Simulation summary

## Ni5PtMn2 [P4/mmm, no. 123]
PET-OMat-S (machine-learned potential) results
C44: 129.8 GPa
polycrystalline Poisson's ratio ν (Hill average): 0.268
longitudinal wave speed c_L in a polycrystal: 5.269 km/s
aggregate shear-wave velocity V_S: 2.965 km/s
elastic Debye temperature θ_D: 429.8 K

## B2NP [P-4m2, no. 115]
HSE03 results
theoretical smallest valence-to-conduction band gap at the same k-point: 1.120 eV

## CdLa4OS6 [P6_3mc, no. 186]
PBE results
remark: without LO-TO splitting
highest-frequency Γ mode without LO–TO splitting: 360 cm^-1

## Pt2SnS3Se3 [P3m1, no. 156]
PET-OMat-S+D3(BJ) (machine-learned potential) results
remark: doubtful: it relaxed to a cell whose proportions differ from the given one's by over 8%
VRH shear modulus G: 35.53 GPa
Young's modulus (Voigt–Reuss–Hill average): 88.11 GPa
C11: 162.7 GPa
C12: 47.52 GPa
C13: 31.05 GPa
C33: 51.06 GPa

## SbAl3N4 [P-43m, no. 215]
LAK results
volume: 12 Å3/atom

## AlRhLi2 [F-43m, no. 216], +3.6% axial strain in the [110] direction
r2SCAN results
electronic DOS in a window of about ±0.2 eV centered on the Fermi energy: 0.320 states/eV per atom
⟨v_F⟩: 7.996 10⁵ m/s
σ (uniaxial, tension positive): 4.388 GPa

## TiNb4C2N3 [P-6m2, no. 187]
MACE-MPA-0 (machine-learned potential) results
volume: 11 Å3/atom

## zirconium disulphide [Pca2_1, no. 29]
PBEsol results
CBM effective mass: 0.82 m_e

## ordered ZrSi0.75Ge0.25 [P2/m, no. 10]
PET-MAD-S 1.6 (machine-learned potential) results
VRH shear modulus G: 34.67 GPa
Young's modulus (Voigt–Reuss–Hill average): 93.43 GPa
polycrystalline Poisson's ratio ν (Hill average): 0.347
longitudinal wave speed c_L in a polycrystal: 5.072 km/s
aggregate shear-wave velocity V_S: 2.452 km/s
elastic Debye temperature θ_D: 308.7 K

## WTaHf [Imma, no. 74]
LDA results
theoretical bandgap: 0.0 eV

## ordered In0.5Ga0.5P0.5As0.5 [P3m1, no. 156], -3% axial strain in the [0001] direction
PBE results
a-axis length: 4.155 Å
cell parameter along the c axis: 6.593 Å
calculated density: 4.893 g/cc
mean nearest-neighbor separation: 2.445 Å
shortest center-to-vertex distance in the In coordination polyhedron: 2.543 Å
distance from In to its farthest first-shell neighbor: 2.631 Å

## NiPd5Br2, sheet
PBEsol results
mean nearest-neighbor separation: 2.639 Å
z_max − z_min of the atomic positions: 7.215 Å
a-axis length: 3.872 Å
avg. NN distance at the Ni site (12 neighbors): 2.685 Å

## ordered SnS0.6Se1.4 [Cm, no. 8], shear strain of +2.25% between the [010] and [100] directions
PBE+D3(BJ) results
mean nearest-neighbor separation: 2.653 Å
shortest center-to-vertex distance in the Se coordination polyhedron: 2.694 Å
distance from Se to its farthest first-shell neighbor: 2.748 Å

## high tridymite (silicon(IV) oxide), ε_biax = -2% in the (11-20) plane
PBE+D4 results
theoretical smallest valence-to-conduction band gap at the same k-point: 5.300 eV
experiment: unstrained SiO2 (P42/mnm): optical gap 8.75 eV (single crystal, 290 K, optical absorption threshold)

## Pt3CoGe4 [Pm, no. 6]
PBE results
a-axis length: 5.609 Å
length of lattice vector b: 3.681 Å
cell parameter along the c axis: 6.160 Å
calculated density: 12.20 g/cc
mean nearest-neighbor separation: 2.454 Å
angle β between the conventional lattice vectors a and c: 90.17 °

## SnTiSe4 [P-3m1, no. 164], ε_biax = +1% in the (0001) plane
PBE+rVV10L results
electronic DOS in a window of about ±0.2 eV centered on the Fermi energy: 0.220 states/eV per atom

## hexagonal trisodium antimonide [P6_3/mmc, no. 194], under an applied pressure of 0.5 GPa
GW (G0W0@PBE) results
theoretical smallest valence-to-conduction band gap at the same k-point: 0.995 eV
experiment: Na3Sb (hexagonal, P63/mmc): band gap 1.1 eV (n-type photocathode)

## Bi3LaO8 [Cm, no. 8], ε_biax = +1.5% in the (100) plane
r2SCAN results
strain energy per atom: 3.997 meV atom⁻¹
mean in-plane stress σ_∥ (positive = tensile): 2.992 GPa

## CuCo [P6_3/mmc, no. 194]
MACE-MPA-0 (machine-learned potential) results
volume: 11 Å3/atom

## Ge5As3 [P4/mmm, no. 123], P4/mmm chemical order, 58% hetero-pairs
LDA+SOC results
remark: doubtful
electronic DOS in a window of about ±0.2 eV centered on the Fermi energy: 0.508 states/eV per atom

## Co2Ni2SiGe3 [Pm], -3% uniaxial strain along [010]
PBEsol results
electronic DOS in a window of about ±0.2 eV centered on the Fermi energy: 0.395 states/eV per atom
strain energy per atom: 1.845 meV atom⁻¹
σ (uniaxial, tension positive): -1.700 GPa

## ordered Hf0.25Zr0.25Ti0.5O2 [Cmm2, no. 35], -1% axial strain in the [100] direction
AM05 results
orientationally averaged effective hole mass (harmonic average): 2.059 m_e

## ordered Sn0.25Ge0.25Si0.5O2 [Immm, no. 71]
PBEsol results
remark: without LO-TO splitting
highest-frequency Γ mode without LO–TO splitting: 878 cm^-1

## LiFeO2 [C2/m]
PBEsol results
formation energy per atom: -1.6 eV/atom
experiment: LiFeO2 (alloy, Fm-3m): formation enthalpy -750.7 kJ/mol (solution calorimetry)